Calculated properties

- ScInS2, slab cut parallel to the (11-20) plane, roughly 7 angstroms thick, using the ordered phase's crystallographic axes: HSEsol calculated smallest direct gap 1.657 eV
- MgRuNiAl in #216, (110) surface, 4.2 Å thick layer: optB88-vdW calculated band gap 0.0 eV
- Y2Au4ZnGa3 in C222, Pd substituting for Au (site 2 of 3), 1 in 12: hybrid DFT (HSE06) density of states within about 0.4 eV of the Fermi level 0.394 states/eV per atom
- La2AlSi2 in #127: DFT (r2SCAN) lattice constant a 7.132 Å, lattice constant c 4.647 Å
- RhSi2 in Cmce, neutral Rh vacancy, 48-atom cell, Si-rich: MACE-MPA-0 (machine-learned potential) defect formation energy 1.1 eV
- Nb3Mo13 in #221, neutral vacant niobium site (VNb), simulation box of 32 atoms: hybrid DFT (HSE06) density of states within about 0.4 eV of the Fermi level 0.514 states/eV per atom
- PaCl4, slab cut parallel to the (001) plane, thickness of about 8 Å, with substitution of the outermost Cl by Br: DFT (PBEsol) (remark: doubtful) work function 4.5 eV
- W5Mo in #123: r2SCAN+SOC energy of formation 0.0 eV/atom
- V3CrMn in #63, (001) surface, 4.0 Å thick layer: DFT (PBEsol) density of states within about 0.2 eV of the Fermi level 1.543 states/eV per atom
- rock-salt SrPo: DFT (r2SCAN) lattice constant a 6.857 Å; vs experiment: a = 6.796 Å
- MgRh2Si in #225, (110) surface, 6.3 Å thick layer: r2SCAN+D3(BJ) density of states within about 0.2 eV of the Fermi level 0.466 states/eV per atom
- BiSb3S2Se4 in #6: rVV10 volume 28 Å³/atom
- BaAu3Ge in #12, arsenic on the germanium site (AsGe), 1 in every 6 substituted: SG4 density of states within about 0.4 eV of the Fermi level 0.383 states/eV per atom
- Ti4AlC3 in #194: vdW-DF3-opt1 density of states within about 0.4 eV of the Fermi level 0.292 states/eV per atom
- BaAgSi in Immm, (100) surface, 8.9 Å film: DFT (PBEsol) surface energy 0.8 J/m2
- YNi2B2C in #139, (100) surface, 5.3 Å thick layer: DFT (PBEsol) surface energy 2.4 J/m2
- TiMo3S6Se2 in #25, neutral vacant sulfur site (VS) (next to 2 Mo and 1 Ti), simulation box of 24 atoms: HSE06+D3(BJ) density of states within about 0.4 eV of the Fermi level 0.110 states/eV per atom
- TiFe2Al in #123: DFT (r2SCAN) density of states within about 0.4 eV of the Fermi level 0.642 states/eV per atom, largest spin moment on one atom 0.762 μB
- BaIrPtGa2 in #129, neutral gallium-on-iridium antisite (GaIr), simulation box of 30 atoms: r2SCAN+SOC density of states within about 0.4 eV of the Fermi level 0.474 states/eV per atom
- Mg7NiO8 in #123, indium on the magnesium site (InMg) (site 3 of 4), 1 in every 28 substituted: PBEsol+DMFT largest lasting moment of a d shell in the paramagnet 1.899 μB, largest instantaneous moment of a d shell 1.927 μB
- IrSn in #164, tantalum on the tin site (TaSn), 1 in every 18 substituted: DFT (r2SCAN) lattice constant a 3.990 Å, lattice constant c 5.627 Å, mean distance from the doped site to its 6 nearest neighbours 2.627 Å, change in volume per atom -0.077 %
- CoRhTe2Br2 in #6: rVV10 volume 25 Å³/atom
- Ba2Ta5O9 in #123, sulfur on the oxygen site (SO) (site 1 of 4), 1 in every 18 substituted: DFT (r2SCAN) lattice constant a 4.255 Å, lattice constant c 12.12 Å, mean distance from the doped site to its 4 nearest neighbours 2.272 Å, change in volume per atom 3.014 %
- YPt2Al3 in P6/mmm, Ni substituting for Al, 1 in 18: hybrid DFT (HSE06) density of states within about 0.4 eV of the Fermi level 0.333 states/eV per atom